Simulation summary

Na2LiS3 (No. 38) (P = 1.5 GPa) was studied in PET-OMat-S+D3(BJ) (machine-learned potential), where its atomic volume equals 18.8 Å^3/atom.
Co2AgCu (No. 10) (+2.25% biaxial strain parallel to (001), zero out-of-plane strain) was studied in DFT-PBEsol, where its nearest-neighbor distance averaged over all atoms equals 2.605 Å, its shortest Cu–neighbor distance in the first coordination shell equals 2.605 Å and its longest Cu–X distance (X = first-shell neighbor) equals 2.649 Å.
fcc Pd was studied in DFT (r2SCAN), where its atomic volume equals 15.0 Å^3/atom. When Pd (Fm-3m) is measured, the volume is 14.71 Å³/atom (diffraction).
NiMo (No. 187) was studied in SevenNet-0 (machine-learned potential), where its atomic volume equals 13.4 Å^3/atom.
Within DFT-PBE, rock-salt HfN (Fm-3m) (-2.4% biaxial strain in the (001) plane) is found to have a crystal density of 14.26 g/cm^3, a nearest-neighbor distance averaged over all atoms of 2.213 Å, a shortest N–neighbor distance in the first coordination shell of 2.213 Å, a longest N–X distance (X = first-shell neighbor) of 2.289 Å and a strain along the (001) plane normal of 0.940 %. Measurements on unstrained HfN (NaCl type, Fm-3m) find a density of 13.8 g/cm³ (X-ray density).
Within PET-OMAD-S (machine-learned potential), CsCl (No. 221) (remark: without LO-TO splitting) is found to have a highest-frequency Γ mode without LO–TO splitting of 91 cm^-1. In the lab, CsCl (Pm-3m) shows a highest zone-centre phonon of 101 cm⁻¹ (film, far-infrared transmission).
HfTi3O8 (Immm) was studied in GFN1-xTB (tight binding), where its atomic volume equals 9.7 Å^3/atom.
CoNiRu (No. 44) was studied in DFT-PBEsol, where its atomic volume equals 11.2 Å^3/atom.